Simulation summary

Formula  Symmetry  Method  Volume [Å³ per atom]  experimental value
MgSiO<sub>3</sub> post-perovskite  Cmcm, orthorhombic  PET-OMat-S (machine-learned potential)  8.4  MgSiO3 (Pbca): volume = 10.40 Å³/atom (diffraction)